Computed values

compound, symmetry, case, method, result, experiment
Ba4BiO6, R-3c, -, r²SCAN, lattice parameter a 10.60 angstrom; unit-cell edge length c 12.97 angstrom; volumetric mass density 6.750 g cm⁻³; average distance from each atom to its closest neighbor 2.448 angstrom; shortest O nearest-neighbour distance 2.282 angstrom; longest O–X distance (X = first-shell neighbor) 2.282 angstrom, -
C18Br6, Fdd2, at 4.5 GPa, r2SCAN+D3(BJ), lattice parameter a 12.07 angstrom; cell length b 20.76 angstrom; unit-cell edge length c 12.12 angstrom; volumetric mass density 3.042 g cm⁻³; average distance from each atom to its closest neighbor 1.422 angstrom; shortest C nearest-neighbour distance 1.226 angstrom, "C18Br6 (Fdd2): a = 13.647, b = 21.689, c = 12.508 Å (150 K, diffraction, on the paper's own axes)"
Sr2Ca2Bi2Se, I4/mmm, at 4 GPa, r²SCAN, lattice parameter a 5.197 angstrom; unit-cell edge length c 16.99 angstrom; volumetric mass density 5.445 g cm⁻³; average distance from each atom to its closest neighbor 2.907 angstrom; shortest Sr nearest-neighbour distance 3.017 angstrom; longest Sr–X distance (X = first-shell neighbor) 3.258 angstrom, -
Ag2SiO3, P2_12_12_1, -1.6% uniaxial strain along [010], r²SCAN, lattice parameter a 4.567 angstrom; cell length b 6.870 angstrom; unit-cell edge length c 10.25 angstrom; volumetric mass density 6.028 g cm⁻³; average distance from each atom to its closest neighbor 1.821 angstrom; shortest Ag nearest-neighbour distance 2.145 angstrom, "Ag2SiO3 (P212121): a = 4.527, b = 7.108, c = 9.959 Å (diffraction, on the paper's own axes); unstrained Ag2SiO3 (orthorhombic, P212121): density 6070 kg/m³"
CrNi6Sn, P4/mmm, +1% uniaxial strain along [001], GGA-PBEsol, lattice parameter a 3.578 angstrom; unit-cell edge length c 7.226 angstrom; volumetric mass density 9.388 g cm⁻³; average distance from each atom to its closest neighbor 2.473 angstrom; shortest Ni nearest-neighbour distance 2.454 angstrom; longest Ni–X distance (X = first-shell neighbor) 2.634 angstrom, -
Al3B3N3SbP2, P31m, +0.75% biaxial strain in the (0001) plane, HSE, lattice parameter a 5.625 angstrom; unit-cell edge length c 5.434 angstrom; volumetric mass density 3.782 g cm⁻³; average distance from each atom to its closest neighbor 1.799 angstrom; shortest B nearest-neighbour distance 1.597 angstrom; longest B–X distance (X = first-shell neighbor) 1.597 angstrom, -
L12 PtCu3, -, -, GGA-PBEsol, lattice parameter a 3.668 angstrom; volumetric mass density 12.97 g cm⁻³; average distance from each atom to its closest neighbor 2.594 angstrom, a = 3.717 Å (cubic)
TaZn7, Fm-3m, +3% uniaxial strain along [111], r²SCAN, lattice parameter a 7.838 angstrom; volumetric mass density 8.817 g cm⁻³; average distance from each atom to its closest neighbor 2.737 angstrom; shortest Ta nearest-neighbour distance 2.737 angstrom; longest Ta–X distance (X = first-shell neighbor) 2.805 angstrom; average strain perpendicular to the loading direction -0.705 %, -